Computed values

Task: estimate the DFT (LDA) result for Sn₂P₂Te₅ (P-3m1, #164).
Answer: shear modulus (Hill average) 32.05 GPa, Young's modulus (Hill average) 79.26 GPa, elastic constant C11 101.6 GPa, elastic constant C12 26.12 GPa, elastic constant C13 36.53 GPa and elastic constant C33 59.35 GPa

Q: What does DD-RSH-CAM give for rhombohedral ZnIn₂S₄ (R3m, #160)?
A: The computed smallest direct gap is 1.525 eV.
In experiments on it, the optical gap is 2.99 eV (from a fit that assumes a direct allowed transition, at 91 K, by optical absorption, on a single crystal).

Task: estimate the DFT-PBEsol result for La2Zn3InAl4 (Amm2).
Answer: density 5.710 g/cm³, mean distance to the nearest neighbour 2.670 Å, lattice constant a 6.106 Å, lattice constant b 6.101 Å, lattice constant c 10.88 Å and mean distance from the Zn site to its 5 nearest neighbours 2.552 Å

Task: estimate the DFT (r2SCAN) result for RbNa5P2 (P3m1).
Answer: volume 27 Å³/atom

Q: What does DFT (LDA) give for TaVAu6 (Cmmm)?
A: The energy of formation is 0.0 eV/atom.

Task: estimate the DFT (r2SCAN) result for Cd₂Hg₃S₅ (R3m, #160) (remark: without LO-TO splitting).
Answer: top optical phonon 288 cm-1

Q: What does PET-OMAD-S (machine-learned potential) give for Zr₂Al (I4/mmm, #139)?
A: The volume is 20 Å³/atom.

Q: What does RS-DDH give for MgCdS₂ (P3m1, #156) (-3% uniaxial strain along [1-100], other dimensions held)?
A: The computed band gap is 3.4 eV.

Q: What does hybrid DFT (HSE06) give for IrRh (Pmmn, #59)?
A: The computed band gap is 0.0 eV.

Task: estimate the DFT-PBEsol result for In2GaAl2P5 (R3m).
Answer: mean electron mass 0.13 m_e

Q: What does DFT (r2SCAN) give for Cu₃Co (Pm-3m, #221)?
A: The density of states within about 0.4 eV of the Fermi level is 0.480 states/eV per atom, the spin polarisation near the Fermi level is -41.83 %, the highest zone-centre vibration of the computed cell is 269.4 cm⁻¹ and the largest spin moment on one atom is 1.797 μB.

Task: estimate the r2SCAN+rVV10 result for alpha-BiFeO₃ (-2% biaxial strain in the (10-10) plane).
Answer: volume 12 Å³/atom
Experiment gives unstrained BiFeO3 (R3c) a volume of 12.40 Å³/atom (10 K, diffraction).

Task: estimate the hybrid DFT (HSE06) result for ZnSbO₂I (P2₁/m, #11) (remark: doubtful: it relaxed to a cell whose proportions differ from the given one's by over 8%).
Answer: bulk modulus 17 GPa

Task: estimate the sX-LDA result for ScNb₃Zr₂ (P-62m, #189).
Answer: density of states within about 0.2 eV of the Fermi level 1.015 states/eV per atom

Task: estimate the DFT-PBEsol result for SrBa₂PbTeSe₃ (Pm, #6).
Answer: energy of formation -1.6 eV/atom

Q: What does PET-OMAD-S (machine-learned potential) give for MgCdZn2S4 (P-42m) (-2% biaxial strain in the (001) plane)?
A: The lowest optical phonon at the zone centre (negative if imaginary) is 64.94 cm⁻¹.

Q: What does MN12-L give for MgB₂C₂ (Pnnm, #58) (at 5 GPa)?
A: The computed smallest direct gap is 2.318 eV.

Task: estimate the rVV10 result for WSSe (P-6m2, #187) (+2.4% shear strain between [1-100] and [0001]).
Answer: lowest optical phonon at the zone centre (negative if imaginary) 21.30 cm⁻¹

Q: What does SCAN+rVV10 give for LiTa₃O₈ (Cm, #8)?
A: The volume is 13 Å³/atom.
Measurements on LiTa3O8 (C2/c) find a volume of 11.41 Å³/atom (diffraction).

Q: What does r2SCAN-L give for BaCuAuF6 (C2) (remark: doubtful: it includes the strain energy of another functional's geometry)?
A: The energy of formation is -2.2 eV/atom.

Q: What does vdW-DF3-opt2 give for PdAuIn₂ (P4/mmm, #123) (at 5 GPa)?
A: The volume is 18 Å³/atom.

Task: estimate the DFT (r2SCAN) result for ScNbS4 (C2/m).
Answer: computed smallest direct gap 1.222 eV

Q: What does DFT (r2SCAN) give for Rb₂ScInI₂Br₄ (P-1, #2)?
A: The computed band gap is 2.3 eV.

Task: estimate the vdW-DF2 result for antiperovskite Ca3SnO (Pm-3m) (-0.75% biaxial strain in the (111) plane).
Answer: volume 23 Å³/atom
When unstrained Ca3SnO (Pm-3m) is measured, the volume is 22.59 Å³/atom (diffraction).

Q: What does DFT (r2SCAN) give for La₃AlO (Pm-3m, #221) (+1.12% shear strain between [110] and [001])?
A: The lowest optical phonon at the zone centre (negative if imaginary) is 90.20 cm⁻¹.

Task: estimate the AM05+SOC result for L12 CrNi₃ (Pm-3m, #221) (+1% uniaxial strain along [001]).
Answer: density of states within about 0.2 eV of the Fermi level 1.208 states/eV per atom, largest spin moment on one atom 2.132 μB and largest orbital moment on one atom, in size 0.014 μB

Task: estimate the DFT (r2SCAN) result for SnPb₂Si (R3m, #160).
Answer: density of states within about 0.4 eV of the Fermi level 0.163 states/eV per atom, shear modulus (Hill average) 19.98 GPa, Young's modulus (Hill average) 51.30 GPa, elastic constant C11 68.40 GPa, elastic constant C12 24.95 GPa and elastic constant C13 24.09 GPa

Task: estimate the MACE-MPA-0 (machine-learned potential) result for YNbS₄ (C2/c, #15).
Answer: shear modulus (Hill average) 21.14 GPa, Young's modulus (Hill average) 56.44 GPa, Poisson's ratio (Hill average) 0.335, longitudinal speed of sound in a polycrystal 4.672 km/s, transverse speed of sound in a polycrystal 2.328 km/s and elastic Debye temperature 277.6 K

Task: estimate the DFT (r2SCAN) result for NaBeAs (P6₃/mmc, #194).
Answer: static permittivity 11

Q: What does DFT (r2SCAN) give for BeZn₄Se₅ (I-4, #82)?
A: The energy of formation is -0.9 eV/atom.

Task: estimate the DFT-PBEsol result for IrCo (Fddd, #70) (remark: doubtful: it relaxed to a cell whose proportions differ from the given one's by over 8%).
Answer: density of states within about 0.4 eV of the Fermi level 1.276 states/eV per atom, spin polarisation near the Fermi level -14.83 % and largest spin moment on one atom 0.860 μB

Q: What does DFT (r2SCAN) give for Sc2HfAg (P4/mmm) (remark: without LO-TO splitting)?
A: The top optical phonon is 186 cm-1.